At the PBE+D3(BJ) level, a neutral molybdenum-site vacancy (site 2 of 4) in ordered MoS₀.₂₅Se₁.₇₅ in P3m1, #156 (supercell of 36 atoms) shows an average outward movement of the atoms coordinating the defect site of -0.041 Å and a largest atomic shift in the host crystal of 0.044 Å.
At the GGA-PBE level, the (11-20) facet of PbBaSSe in R3m, #160 (film thickness 9.0 Å) shows a calculated energy band gap of 1.94 eV.
At the HSE06@PBE level, a sheet of In2SeS in R3m (1 layer) shows a calculated energy band gap of 2.51 eV.
According to HSE06@PBE, the (1 1 0) facet of cubic cadmium(II) telluride (film thickness 4.6 Å) has an ionization potential of 5.78 eV. In the lab, it shows an ionisation energy of 5.8 eV ((110) face).
According to DFT-LDA, Na3PN2O6 in Imm2 (remark: doubtful: it includes the strain energy of another functional's geometry) has an enthalpy of formation of -1.38 eV atom⁻¹.
At the GGA-PBE level, PtNiGeSi in P21/m shows an enthalpy of formation of -0.49 eV atom⁻¹.
According to GGA-PBEsol, ordered CuTe₀.₅Se₀.₅ in P3m1, #156 has a density of states N(E) averaged over approximately E_F ± 0.4 eV of 0.338 states/eV per atom.
At the r²SCAN level, a neutral tellurium-site vacancy (next to 4 Zn) in Zn₂CdTe₃ in P3m1, #156 (24-atom cell, μ_i = μ_i(pure element)) shows a ΔE_f of 3.30 eV.